Computed values

InB3P3As (#8), +1% (001) biaxial strain | DFT-r2SCAN | lattice constant a: 13.12 Å | lattice constant b: 3.476 Å | lattice constant c: 6.116 Å | density: 4.191 g/cm³ | mean distance to the nearest neighbour: 2.082 Å | shortest distance from In to its first shell of neighbours: 2.378 Å
Bi3S3O2 (#139), at 3 GPa | vdW-DF-C09 | calculated band gap: 0.20 eV
Hf4ZrCo5 (#123) | MS-B86bl | largest spin moment on one atom: 1.345 μB
TiSi2 (P6422) | SCAN (remark: doubtful: it includes the strain energy of another functional's geometry) | formation energy: -0.50 eV/atom [expt.: TiSi2 (Fddd): formation enthalpy -170 kJ/mol (give or take 0.029, by high-temperature calorimetry)]
Au4InSb3 (Cmmm), +0.75% biaxial strain in the (010) plane | DFT-PBEsol | volume: 22.7 Å³/atom
KAuSe2 (P4/mbm) | SevenNet-0 (machine-learned potential) | formation energy: -0.62 eV/atom
Li2BeSnSe4 (I-4) | rev-vdW-DF2 | hole mass (harmonic mean over directions): 0.511 m_e
BaSiP2O8 (#12), under biaxial strain of -2.4% in the (001) plane, other dimensions fixed | DFT (LDA) | calculated band gap: 5.53 eV